- CuO (P4₂/mmc, tetragonal): DFT-PBEsol volume 10.6 Å³ per atom [lab value: CuO (C2/c): volume = 10.13 Å³/atom (diffraction)]
- SnSi₂O₆ (C222, orthorhombic): DFT-PBEsol volume 16.2 Å³ per atom
- Mo₃TaN₄ (C2/m, monoclinic): DFT-r2SCAN density of states within about 0.2 eV of the Fermi level 0.407 states/eV per atom
- FeRuBi₂O₆ (R3, rhombohedral), -0.8% biaxial strain parallel to (0001): DFT-PBE volume 12.8 Å³ per atom